In experiments on InP (F-43m), the volume is 25.41 Å³/atom (diffraction). WZ indium phosphide was studied in PBEsol+D3(BJ), where its volume equals 25 Å³ per atom.
Within DFT-PBEsol, Co6ZrSiGe5 [P6mm] (P = 5 GPa) is found to have a density of states within about 0.4 eV of the Fermi level of 0.673 states/eV per atom.
In experiments on unstrained NbCr2 (Fd-3m), the volume is 14.13 Å³/atom (diffraction). C15 NbCr2 (+2.4% isotropic strain within the (001) plane) was studied in PET-OMAD-S (machine-learned potential), where its volume equals 14 Å³ per atom.
As measured, WMoS2Se2 (alloy, P63/mmc) has an optical gap of 1.74 eV (nanostructure, UV-Vis absorbance). Within PBE0, WMoS2Se2 [P-6m2] (P = 2 GPa) is found to have a calculated smallest direct gap of 1.862 eV.
Within PBE+D3, LuAl3O6 [R3] (+0.75% isotropic strain within the (11-20) plane) (remark: doubtful) is found to have a hole mass (harmonic mean over directions) of 2.343 m_e.
Within PET-OMat-S (machine-learned potential), Mg5In3 [P3m1] is found to have a formation energy of 0.0 eV per atom.
InAl3O6 [Cm] (-0.75% isotropic strain within the (100) plane) was studied in DFT-PBEsol, where its hole mass (harmonic mean over directions) equals 2.946 m_e, its energy relative to the unstrained cell equals 1.145 meV/atom and its mean in-plane stress, positive in tension equals -2.142 GPa.
Within DFT-PBE, ScGaAlN3 [I4mm] (remark: doubtful) is found to have a mean electron effective mass of 0.28 electron masses.
Within DFT (LDA), FeSe [Cmme] is found to have a density of states within about 0.4 eV of the Fermi level of 0.687 states/eV per atom and a largest spin moment on one atom of 1.262 μB.
In experiments on InN (P63mc), the C12 is 104 GPa (wurtzite, 300 K). In experiments on InN (P63mc), the C11 is 225 GPa (film, grazing-incidence inelastic x-ray scattering), the C13 is 108 GPa (film, grazing-incidence inelastic x-ray scattering) and the C33 is 265 GPa (film, grazing-incidence inelastic x-ray scattering). hexagonal indium nitride was studied in DFT-PBE (remark: doubtful), where its shear modulus (Hill average) equals 51.13 GPa, its Young's modulus (Hill average) equals 134.4 GPa, its elastic constant C11 equals 195.4 GPa, its elastic constant C12 equals 93.39 GPa, its elastic constant C13 equals 75.57 GPa and its elastic constant C33 equals 204.8 GPa.
Within DFT-PBEsol, rock-salt hafnium monoboride [Fm-3m] is found to have a density of states within about 0.2 eV of the Fermi level of 0.538 states/eV per atom, a mean Fermi velocity of 6.875 10⁵ m/s, a Drude plasma energy (mean over directions) of 7.141 eV and a resistivity times mean free path, ρλ (mean over directions) of 6.918 10⁻¹⁶ Ω m².
Pd5Ge2 [R-3m] (on the lattice of Cu5Ge2) was studied in DFT-PBEsol, where its density of states within about 0.2 eV of the Fermi level equals 0.242 states/eV per atom.
Within r2SCAN+rVV10, Sc2O2Se [I4/mmm] is found to have a formation energy of -3.2 eV per atom.
Within DFT (LDA), a sheet of TiPt2S2Se4 (+2% uniaxial strain along a shortest lattice vector, other dimensions held) is found to have a hole mass (harmonic mean over directions) of 0.354 m_e.
As measured, Ti (P63/mmc) has a shear modulus of 43.8 GPa (293 K), a Young's modulus of 110 GPa (annealed) and a Poisson's ratio of 0.34 (>99% purity). Within DFT-PBEsol, face-centered cubic titanium is found to have a density of states within about 0.2 eV of the Fermi level of 1.654 states/eV per atom, a mean Fermi velocity of 3.551 10⁵ m/s, a shear modulus (Hill average) of 36.84 GPa, a Young's modulus (Hill average) of 99.81 GPa, an energy relative to the hcp structure of 56.55 meV/atom and a Poisson's ratio (Hill average) of 0.355.
half-Heusler HfPdSn was studied in revPBE, where its shear modulus (Hill average) equals 56.35 GPa, its Young's modulus (Hill average) equals 145.7 GPa, its elastic constant C11 equals 177.1 GPa, its elastic constant C12 equals 87.29 GPa and its elastic constant C44 equals 65.56 GPa.
In the lab, WTe2 (1T') shows a band gap of 0.06 eV (monolayer, film, epitaxial, approximate, spin-orbit gap, STS and ARPES). 2H-tungsten ditelluride [P63/mmc] was studied in r2SCAN+rVV10, where its calculated band gap equals 1.0 eV.
boron nitride (BN) [P63/mmc] (+2.4% isotropic strain within the (0001) plane) was studied in rVV10 (remark: doubtful), where its hole mass (harmonic mean over directions) equals 1.205 m_e.
Within vdW-DF-C09, HfZrN2 [P-6m2] (+3.6% strain along the [0001] axis, no transverse cell relaxation) is found to have a calculated band gap of 0.0 eV.
Within DFT-PBEsol, Ti2TaNi2Al11 [P4mm] (+3% isotropic strain within the (100) plane) is found to have a density of states within about 0.4 eV of the Fermi level of 0.428 states/eV per atom.
Within PET-OMat-S (machine-learned potential), pyrite-type ZnSe2 [Pa-3] is found to have a volume of 22 Å³ per atom.
Ni4MnCu3 [I4/mmm] (+0.5% isotropic strain within the (001) plane) was studied in DFT-PBE, where its strain normal to the (001) plane equals -0.717 %.
YScSi2O7 [C2] (+3.6% isotropic strain within the (001) plane) was studied in GW (G₀W₀@PBE), where its calculated smallest direct gap equals 7.175 eV.
Within PBE+D3, antiperovskite Ca3NBi [Pm-3m] is found to have a lowest optical phonon at the zone centre (negative if imaginary) of 95.74 cm⁻¹.
Within HSE06@PBE, a free-standing 2D crystal of Sb4S3SeTe2 (+2.4% in-plane uniaxial strain perpendicular to the shortest lattice vector) (remark: doubtful) is found to have an electron affinity of 4.4 eV.
Ta6C5 [C2/m] was studied in SCAN, where its density of states within about 0.4 eV of the Fermi level equals 0.307 states/eV per atom.
TiSiC2 [P63mc] was studied in WC (remark: doubtful), where its hole mass (harmonic mean over directions) equals 1.574 m_e.
IrPt2Ni5Si8 [Pm] (-1.2% isotropic strain within the (001) plane) was studied in r2SCAN+rVV10, where its volume equals 13 Å³ per atom.
Al3BSb2As2 [Pmm2] was studied in DFT-PBE, where its density equals 4.196 g/cm³, its mean distance to the nearest neighbour equals 2.461 Å, its lattice constant a equals 4.045 Å, its lattice constant b equals 4.048 Å, its lattice constant c equals 11.72 Å and its mean distance from the Sb site to its 4 nearest neighbours equals 2.566 Å.
Within DFT (r2SCAN), InGaSe2 [I222] (+1.2% isotropic strain within the (001) plane) is found to have a volume of 27 Å³ per atom.
Sr2HfZrO6 [P4/mbm] (-1.2% isotropic strain within the (001) plane) was studied in HSE06@PBE, where its calculated band gap equals 5.7 eV.
SnGeSi6 [Pm] (+1.5% strain along the [010] axis, no transverse cell relaxation) was studied in DFT-PBEsol (remark: doubtful: the gap is so narrow that the bands may be inverted), where its mean electron effective mass equals 0.25 electron masses.